| compound | space group | system | theory | result | expt. |
|---|---|---|---|---|---|
| ZrHf5N6 | P-62m | - | GGA-PBE | length of lattice vector a 5.482 angstrom; c lattice constant 5.459 angstrom; ρ_calc 12.48 g/cm³; mean distance to the closest neighbouring atom 2.271 angstrom; minimum distance from N to its nearest neighbors 2.267 angstrom; distance from nitrogen to the furthest atom in its first coordination sphere 2.299 angstrom | - |
| SnCdMgGeO6 | R3 | +1.5% equibiaxial strain in (0001) | r²SCAN | length of lattice vector a 5.326 angstrom; c lattice constant 13.63 angstrom; ρ_calc 6.311 g/cm³; mean distance to the closest neighbouring atom 1.984 angstrom; minimum distance from O to its nearest neighbors 1.904 angstrom; distance from oxygen to the furthest atom in its first coordination sphere 2.084 angstrom | - |
| CdPbSe2 | R-3m | at a pressure of 1 GPa | r²SCAN | length of lattice vector a 4.172 angstrom; c lattice constant 20.45 angstrom; ρ_calc 7.717 g/cm³; mean distance to the closest neighbouring atom 2.905 angstrom; mean Cd-site bond distance (CN = 6) 2.857 angstrom | - |
| ordered GaP0.5Sb0.5 | P-4m2 | -1.2% equibiaxial strain in (001) | GGA-PBE | length of lattice vector a 4.088 angstrom; c lattice constant 5.935 angstrom; ρ_calc 4.891 g/cm³; mean distance to the closest neighbouring atom 2.483 angstrom; minimum distance from Sb to its nearest neighbors 2.622 angstrom; distance from antimony to the furthest atom in its first coordination sphere 2.622 angstrom | - |
| Mn3SSe2 | C2/m | +4.5% biaxial strain in the (010) plane | GGA-PBEsol | length of lattice vector a 6.641 angstrom; unit-cell edge length b 10.76 angstrom; c lattice constant 3.831 angstrom; ρ_calc 5.253 g/cm³; mean distance to the closest neighbouring atom 2.586 angstrom; minimum distance from S to its nearest neighbors 2.534 angstrom | - |
| Ti2TaCo6Pt3 | Pmm2 | - | LDA | length of lattice vector a 3.638 angstrom; unit-cell edge length b 3.686 angstrom; c lattice constant 10.90 angstrom; ρ_calc 13.81 g/cm³; mean distance to the closest neighbouring atom 2.517 angstrom | - |
| MoVTa2P4 | Pm | - | GGA-PBE | length of lattice vector a 5.802 angstrom; unit-cell edge length b 3.312 angstrom; c lattice constant 6.340 angstrom; ρ_calc 8.625 g/cm³; mean distance to the closest neighbouring atom 2.450 angstrom; lattice angle β of the conventional cell 90.02 deg | - |
| In4B4As3Sb5 | Pmm2 | - | GGA-PBEsol | length of lattice vector a 3.918 angstrom; unit-cell edge length b 3.960 angstrom; c lattice constant 24.10 angstrom; ρ_calc 5.934 g/cm³; mean distance to the closest neighbouring atom 2.373 angstrom | - |
| SnZrBa6O2 | P4/mmm | - | LDA | length of lattice vector a 5.339 angstrom; c lattice constant 10.80 angstrom; ρ_calc 5.747 g/cm³; mean distance to the closest neighbouring atom 2.891 angstrom; minimum distance from Ba to its nearest neighbors 2.638 angstrom; distance from barium to the furthest atom in its first coordination sphere 2.764 angstrom | - |
| MgCoZn8O10 | P3m1 | - | PBE+U | length of lattice vector a 3.288 angstrom; c lattice constant 26.42 angstrom | - |
| B2 ZnCu | - | - | GGA-PBE | length of lattice vector a 2.959 angstrom; ρ_calc 8.261 g/cm³; mean distance to the closest neighbouring atom 2.563 angstrom | a = 2.954 Å (β, CsCl type), density 8.32 g/cm³ (zhanghengite, calculated from X-ray cell) |
| Mo5W2N7 | P-6m2 | - | GGA-PBE | length of lattice vector a 2.875 angstrom; c lattice constant 20.06 angstrom; ρ_calc 10.93 g/cm³; mean distance to the closest neighbouring atom 2.179 angstrom; minimum distance from Mo to its nearest neighbors 2.182 angstrom; distance from molybdenum to the furthest atom in its first coordination sphere 2.239 angstrom | - |
| AlCuRbN2 | P-4m2 | +1% equibiaxial strain in (001) | GGA-PBEsol | length of lattice vector a 3.678 angstrom; c lattice constant 6.196 angstrom; ρ_calc 4.042 g/cm³; mean distance to the closest neighbouring atom 2.179 angstrom; minimum distance from Cu to its nearest neighbors 1.968 angstrom; distance from copper to the furthest atom in its first coordination sphere 1.968 angstrom | - |
| tetragonal RuSrO3 | I4/mcm | uniaxially strained by -1.2% along [110] | LDA | length of lattice vector a 5.422 angstrom; c lattice constant 7.836 angstrom; ρ_calc 6.825 g/cm³; mean distance to the closest neighbouring atom 2.059 angstrom; minimum distance from O to its nearest neighbors 1.942 angstrom; distance from oxygen to the furthest atom in its first coordination sphere 1.965 angstrom | unstrained RuSrO3 (orthorhombic perovskite, Pnma): density 6518 kg/m³, or 6.518 g/cm³ |
| NbTaK2O6 | R3m | -0.75% equibiaxial strain in (0001) | LDA | length of lattice vector a 5.539 angstrom; c lattice constant 13.77 angstrom; ρ_calc 6.103 g/cm³; lattice strain Δd/d_0 of the (0001) planes 0.554 % | - |
| GeSi2N4 | R3m | - | r²SCAN | length of lattice vector a 5.573 angstrom; c lattice constant 13.72 angstrom; ρ_calc 4.988 g/cm³; mean distance to the closest neighbouring atom 1.843 angstrom; minimum distance from N to its nearest neighbors 1.791 angstrom; distance from nitrogen to the furthest atom in its first coordination sphere 1.967 angstrom | - |
| Hg3Cd3SeTe5 | Cm | uniaxially strained by +1% along [100] | GGA-PBEsol | length of lattice vector a 23.85 angstrom; unit-cell edge length b 4.549 angstrom; c lattice constant 7.892 angstrom; ρ_calc 6.828 g/cm³; mean distance to the closest neighbouring atom 2.762 angstrom; minimum distance from Cd to its nearest neighbors 2.791 angstrom | - |
| FeDyB3C | Pbam | - | GGA-PBE | length of lattice vector a 5.704 angstrom; unit-cell edge length b 11.09 angstrom; c lattice constant 3.543 angstrom | - |
| GdMoC3 | Pmmn | - | PBE+U | length of lattice vector a 3.330 angstrom; unit-cell edge length b 5.441 angstrom; c lattice constant 6.951 angstrom | - |
| In2Sc2YN5 | R3m | - | GGA-PBE | length of lattice vector a 3.329 angstrom; c lattice constant 39.90 angstrom; ρ_calc 6.226 g/cm³; mean distance to the closest neighbouring atom 2.314 angstrom; minimum distance from Sc to its nearest neighbors 2.272 angstrom; distance from scandium to the furthest atom in its first coordination sphere 2.325 angstrom | - |
| NaFeNb2O6 | P4/mmm | at 10 GPa | GGA-PBE | length of lattice vector a 3.908 angstrom; c lattice constant 7.814 angstrom; ρ_calc 5.020 g/cm³; mean distance to the closest neighbouring atom 2.112 angstrom; minimum distance from Fe to its nearest neighbors 2.726 angstrom; distance from iron to the furthest atom in its first coordination sphere 2.763 angstrom | - |
| Gd11Pd4Zn9 | Cmmm | - | PBE+U | length of lattice vector a 14.10 angstrom; unit-cell edge length b 21.16 angstrom; c lattice constant 3.705 angstrom | - |
| Sr2Si | Pnma | - | GGA-PBEsol | length of lattice vector a 7.970 angstrom; unit-cell edge length b 5.092 angstrom; c lattice constant 9.486 angstrom; ρ_calc 3.508 g/cm³; mean distance to the closest neighbouring atom 3.167 angstrom | a = 8.11, b = 5.15, c = 9.54 Å (diffraction, on the paper's own axes) |
| ordered Mg0.4Zn0.6O | I-4m2 | - | GGA-PBEsol | length of lattice vector a 3.237 angstrom; c lattice constant 22.65 angstrom; ρ_calc 4.545 g/cm³; mean distance to the closest neighbouring atom 1.972 angstrom | - |
| wurtzite GaAs | - | - | r²SCAN | length of lattice vector a 3.994 angstrom; c lattice constant 6.588 angstrom; ρ_calc 5.277 g/cm³; mean distance to the closest neighbouring atom 2.451 angstrom | a = 3.989, c = 6.564 Å (powder); GaAs (zincblende, F-43m): density 5.32 g/cm³ (300 K) |
| AlNb3C2 | P63/mmc | +2% equibiaxial strain in (0001) | r²SCAN | length of lattice vector a 3.178 angstrom; c lattice constant 18.91 angstrom; ρ_calc 6.619 g/cm³; mean distance to the closest neighbouring atom 2.318 angstrom; minimum distance from C to its nearest neighbors 2.194 angstrom; distance from carbon to the furthest atom in its first coordination sphere 2.256 angstrom | - |
| Cr2CuScS4 | P4/mmm | - | r²SCAN | length of lattice vector a 4.471 angstrom; c lattice constant 6.671 angstrom; ρ_calc 4.244 g/cm³; mean distance to the closest neighbouring atom 2.335 angstrom; minimum distance from S to its nearest neighbors 2.346 angstrom; distance from sulfur to the furthest atom in its first coordination sphere 2.346 angstrom | - |
| ordered Mg0.5Zn0.5O | R-3m | +0.75% equibiaxial strain in (0001) | GGA-PBE | length of lattice vector a 3.060 angstrom; c lattice constant 29.60 angstrom; ρ_calc 5.051 g/cm³; mean distance to the closest neighbouring atom 2.145 angstrom; minimum distance from Zn to its nearest neighbors 2.167 angstrom; distance from zinc to the furthest atom in its first coordination sphere 2.177 angstrom | - |
| Pb3Ge2Te5 | R-3m | -1% biaxial strain in the (10-10) plane | GGA-PBEsol | length of lattice vector a 4.399 angstrom; c lattice constant 53.90 angstrom; ρ_calc 7.820 g/cm³; mean distance to the closest neighbouring atom 3.056 angstrom; minimum distance from Pb to its nearest neighbors 3.179 angstrom; distance from lead to the furthest atom in its first coordination sphere 3.201 angstrom | - |
| AlGaS3 | Cc | -0.75% equibiaxial strain in (001) | r²SCAN | length of lattice vector a 11.18 angstrom; unit-cell edge length b 6.417 angstrom; c lattice constant 7.034 angstrom; ρ_calc 2.965 g/cm³; mean distance to the closest neighbouring atom 2.227 angstrom; minimum distance from Al to its nearest neighbors 2.180 angstrom | - |
| AgAuCd2Bi2 | R3m | -1% biaxial strain in the (0001) plane | GGA-PBE | length of lattice vector a 4.783 angstrom; c lattice constant 23.90 angstrom; ρ_calc 9.970 g/cm³; mean distance to the closest neighbouring atom 2.942 angstrom; minimum distance from Au to its nearest neighbors 2.939 angstrom; distance from gold to the furthest atom in its first coordination sphere 2.968 angstrom | - |
| ordered HfS0.5Se1.5 | P-3m1 | -2% equibiaxial strain in (0001) | PBE+D3(BJ) | length of lattice vector a 3.611 angstrom; c lattice constant 24.19 angstrom; ρ_calc 7.607 g/cm³; mean distance to the closest neighbouring atom 2.608 angstrom; minimum distance from Hf to its nearest neighbors 2.526 angstrom; distance from hafnium to the furthest atom in its first coordination sphere 2.659 angstrom | - |